Computed values

Within PBE+D3(BJ), R-Nb₂O₅ (C2/m, No. 12) is found to have a shortest distance from Nb to another atom of 1.909 Å.

Within PBE+D3, orthorhombic MgGeN2 (Pna21) (+2% biaxial strain in the (100) plane) is found to have a computed smallest direct gap of 2.291 eV. In the lab, MgGeN2 (Pna21) shows a band gap of 4.28 eV (film, optical transmittance).